{"compound": "TaNbCu3Al3", "space_group": "P4mm", "system": "+3% biaxial strain in the (001) plane", "method": "PET-OMAD-S (machine-learned potential)", "atomic volume [Å³ per atom]": 14.9}
{"compound": "rhombohedral As2Fr4Zn", "space_group": "R-3m", "method": "optB86b-vdW", "atomic volume [Å³ per atom]": 46.2}
{"compound": "rhombohedral LiN3", "space_group": "R-3m", "method": "DFT (LDA)", "atomic volume [Å³ per atom]": 10.1}
{"compound": "rhombohedral BeK4P2", "space_group": "R-3m", "method": "r²SCAN+D3(BJ)-ATM", "atomic volume [Å³ per atom]": 31.5, "experimental value": "volume = 32.36 Å³/atom (diffraction)"}
{"compound": "orthorhombic CaP2Ru2Sr", "space_group": "Imma", "method": "DFT (PBEsol)", "atomic volume [Å³ per atom]": 21.9}
{"compound": "zinc-blende CdS", "space_group": "F-43m", "system": "+0.75% uniaxial strain along [111]", "method": "PET-OMAD-S (machine-learned potential)", "atomic volume [Å³ per atom]": 24.8, "experimental value": "unstrained CdS (F-43m): volume = 24.81 Å³/atom (diffraction)"}
{"compound": "epsilon1-Cu3Ge", "space_group": "Pmmn", "system": "+0.75% biaxial strain in the (001) plane", "method": "r²SCAN+SOC", "atomic volume [Å³ per atom]": 12.5}
{"compound": "InAg6Al", "space_group": "P4/mmm", "method": "DFT (r2SCAN)", "atomic volume [Å³ per atom]": 17.5}
{"compound": "trigonal LiLuSeTe", "space_group": "P3m1", "method": "PET-MAD-S 1.6 (machine-learned potential)", "atomic volume [Å³ per atom]": 27.0}
{"compound": "monoclinic AgAuO4Sr2", "space_group": "C2/m", "method": "hybrid DFT (HSE06)", "atomic volume [Å³ per atom]": 15.7}
{"compound": "CaYC4", "space_group": "Cmmm", "system": "+3% uniaxial strain along [001]", "method": "DFT (r2SCAN)", "atomic volume [Å³ per atom]": 14.9}
{"compound": "VMo2P3", "space_group": "R32", "method": "DFT (r2SCAN)", "atomic volume [Å³ per atom]": 14.1}